Computed values

HfZrN2 in C2/m, -1.5% uniaxial strain along [001] by PET-MAD-S 1.6 (machine-learned potential) => volume 12 Å³/atom
SnCsIBr2 perovskite in P4/mmm, No. 123 by DFT-LDA => volume 40 Å³/atom
Cr2VTiC2 in P4mm, No. 99 by SevenNet-0 (machine-learned potential) (remark: without LO-TO splitting) => top optical phonon 836 cm-1
B2NP in P-6m2, No. 187, at 3 GPa by GFN1-xTB (tight binding) => lowest optical phonon at the zone centre (negative if imaginary) -486.6 cm⁻¹
alpha-boron in R-3m, No. 166, -0.75% uniaxial strain along [1-100] by CHGNet 0.3.0 (machine-learned potential) (remark: without LO-TO splitting) => top optical phonon 1009 cm-1
rutile cobalt(II) fluoride by SevenNet-l3i5 (machine-learned potential) => shear modulus (Hill average) 25.61 GPa, Young's modulus (Hill average) 70.41 GPa, Poisson's ratio (Hill average) 0.375, longitudinal speed of sound in a polycrystal 5.381 km/s, transverse speed of sound in a polycrystal 2.408 km/s, elastic Debye temperature 351.8 K; vs measured: shear modulus = 37.71 GPa (rutile, 298 K, Hill average from single-crystal elastic constants, ultrasonic pulse), Poisson's ratio = 0.347 (rutile, 298 K, Hill average from single-crystal elastic constants, ultrasonic pulse), longitudinal speed of sound = 5.44 km/s (rutile, polycrystal), transverse speed of sound = 2.866 km/s (rutile, 298 K, isotropic Hill average from single-crystal elastic constants, ultrasonic pulse), Debye temperature = 422.5 K (rutile, 298 K, from elastic constants, from Hill average sound velocities at room temperature, ultrasonic pulse)
alpha-LiFeO2-type lithium indium oxide, +1.5% biaxial strain in the (001) plane by GGA-PBEsol => static permittivity 24
NbTaCN in Cm, No. 8 by GGA-PBE => volume 11 Å³/atom
β′-AgZn in Pm-3m by r2SCAN meta-GGA => density of states within about 0.2 eV of the Fermi level 0.236 states/eV per atom, mean Fermi velocity 15.21 10⁵ m/s
ordered In0.25Ga0.25Al0.5N in Cm, No. 8, -2% biaxial strain in the (001) plane by GGA-PBEsol => mean electron mass 0.20 m_e
ordered Mg0.4Cd0.2Zn0.4O in R3m, No. 160, +2% uniaxial strain along [11-20] by GGA-PBE => hole mass (harmonic mean over directions) 0.927 m_e, energy relative to the unstrained cell 1.425 meV/atom, uniaxial stress, positive in tension 1.892 GPa
Zn2AgLi in Fm-3m, No. 225 by GGA-PBEsol => density 7.053 g/cm³, mean distance to the nearest neighbour 2.658 Å, lattice constant a 6.138 Å, mean distance from the Li site to its 8 nearest neighbours 2.658 Å
BiIn2SbTe4 in C2/m, No. 12 by GGA-PBEsol => volume 31 Å³/atom
SnZr2TeS2Se3, sheet by HSE06 hybrid DFT (remark: doubtful: this k-mesh is coarse for a metal) => work function 5.4 eV
MoMnSr2O6 in Fm-3m, No. 225, at 4.5 GPa by vdW-DF-cx (remark: doubtful) => density of states within about 0.2 eV of the Fermi level 0.279 states/eV per atom, spin polarisation near the Fermi level -45.19 %, largest spin moment on one atom 1.923 μB; vs measured: MoMnSr2O6 (P21/c) at ambient pressure: ordered moment = 4.17 μB (for Mn, 1.8 K, neutron powder diffraction)
SnAg3 in P-6m2, No. 187, at 10 GPa by DFT-LDA => density of states within about 0.2 eV of the Fermi level 0.255 states/eV per atom, mean Fermi velocity 12.36 10⁵ m/s
VNb2TaO10 in Pm, No. 6, at 12 GPa by PBE+U => hole mass (harmonic mean over directions) 2.152 m_e
LiNaSO in P3m1, No. 156 by PBEsol+D3 => volume 16 Å³/atom
V2Al2In2O9 in Pbam, No. 55 by r2SCAN meta-GGA => net moment 0.1 μB/atom
Ti2TaMoAl12 in P4/mmm, +4.5% shear strain between [110] and [001] by PET-MAD-S 1.6 (machine-learned potential) => energy relative to the unstrained cell 9.892 meV/atom, shear stress 4.589 GPa
SnTiSr2O6 in I4/m, No. 87 by rigid-ion Morse (force field) (remark: doubtful) => volume 13 Å³/atom
Fe2SmS4 in Cccm, No. 66 by GGA-PBE => lattice constant a 5.617 Å, lattice constant b 9.976 Å, lattice constant c 9.989 Å
InBiS2 in P-6m2, at 3 GPa by AM05 => mean Fermi velocity 3.987 10⁵ m/s
SnGe4Te5 in I4/mmm, at 4 GPa by GGA-PBE => change in volume -7.113 %
Cd6SeSTe4 in P3, No. 143, -2.4% uniaxial strain along [1-100] by Stillinger-Weber (force field) => volume 31 Å³/atom
Ge3Si13 in Pm, +0.75% biaxial strain in the (001) plane by GGA-PBE (remark: doubtful) => mean electron mass 0.27 m_e
Ni2RuSi6 in P-3m1, No. 164 by r2SCAN meta-GGA => density of states within about 0.2 eV of the Fermi level 0.228 states/eV per atom
ordered W0.5Mo0.5 in Cmmm, No. 65 by GGA-PBE => density of states within about 0.2 eV of the Fermi level 0.535 states/eV per atom
Cd7S5Se2 in I-4m2, +2.25% shear strain between [001] and [110] by DFT-LDA => hole mass (harmonic mean over directions) 0.199 m_e
NaCl-type lanthanum monosulfide by PBE+SOC => density of states within about 0.2 eV of the Fermi level 0.550 states/eV per atom, mean Fermi velocity 7.194 10⁵ m/s
ordered MoS0.5Se1.5 in Imm2, No. 44 by HSE06 hybrid DFT => calculated band gap 1.2 eV
NaLiTaNbO6 in R3, +0.75% biaxial strain in the (0001) plane by GGA-PBE => hole mass (harmonic mean over directions) 2.543 m_e